DFT results

Task: estimate the r2SCAN+rVV10 result for In$_{2}$CrTe$_{6}$ (P2/m).
Answer: computed band gap 0.0 eV

Task: estimate the HSE result for 3R-AgAlO$_{2}$.
Answer: computed band gap 2.8 eV
In experiments on it, the band gap is 3.2 eV (3-layer polytype, powder, diffuse reflectance).

Q: What does HSE give for RbNbO$_{3}$ (R3m)?
A: The computed band gap is 4.0 eV.

Task: estimate the r²SCAN result for CsMn$_{2}$SbBr$_{2}$ (P-1).
Answer: computed band gap 0.0 eV

Q: What does r²SCAN give for ScHf$_{2}$TiFe$_{4}$Sn$_{4}$ (Pm)?
A: The computed band gap is 0.0 eV.

Q: What does r2SCAN+rVV10 give for SnW$_{2}$Se$_{6}$ (C2/m)?
A: The computed band gap is 0.0 eV.

Q: What does r²SCAN give for Mg$_{2}$InO$_{4}$ (Fd-3m)?
A: The computed band gap is 0.0 eV.

Task: estimate the r²SCAN result for KBe$_{4}$P$_{3}$ (P4/mmm).
Answer: computed band gap 1.1 eV

Task: estimate the r2SCAN+rVV10 result for Ga$_{2}$Se (P-1).
Answer: computed band gap 0.0 eV

Task: estimate the HSE06+D3 result for Mg$_{3}$Ge$_{2}$O$_{5}$(OH)$_{4}$ (P31m).
Answer: computed band gap 4.9 eV

Task: estimate the rev-vdW-DF2 result for ClF·HF (P2$_{1}$).
Answer: computed band gap 2.6 eV

Task: estimate the r²SCAN result for Bi2TeO6 (Cmce).
Answer: computed band gap 2.0 eV

Task: estimate the GW (G₀W₀@r2SCAN) result for CsRbSc$_{6}$In$_{6}$(NO$_{2}$)$_{2}$F$_{40}$ (Pm).
Answer: computed band gap 7.9 eV

Task: estimate the HSE result for Th$_{3}$Ga$_{2}$P$_{2}$ (R-3m).
Answer: computed band gap 0.0 eV

Task: estimate the r²SCAN result for RbTlO$_{2}$ (Fdd2).
Answer: computed band gap 1.5 eV

Q: What does r²SCAN give for Cu2Ge2O5 (Pnma)?
A: The computed band gap is 1.4 eV.

Task: estimate the HSE result for MgB$_{10}$H$_{8}$ (C2/c).
Answer: computed band gap 4.9 eV

Q: What does r²SCAN give for SnGe5Si (I-4)?
A: The computed band gap is 0.2 eV.

Q: What does r2SCAN+rVV10 give for Ru$_{2}$SiO$_{7}$ (I-4m2)?
A: The computed band gap is 0.6 eV.

Task: estimate the r²SCAN result for W$_{2}$SiO$_{6}$ (R3m).
Answer: computed band gap 0.2 eV

Task: estimate the r²SCAN result for GaSiO$_{2}$ (P1).
Answer: computed band gap 0.0 eV

Task: estimate the HSE result for V2O5 (C2/m).
Answer: computed band gap 1.6 eV
When V2O5 (Pmmn) is measured, the band gap is 2.3 eV.

Q: What does r²SCAN give for LaO(O$_{2}$) (Cmcm)?
A: The computed band gap is 0.8 eV.

Q: What does r2SCAN+rVV10 give for PtP$_{2}$ (C2/c)?
A: The computed band gap is 0.2 eV.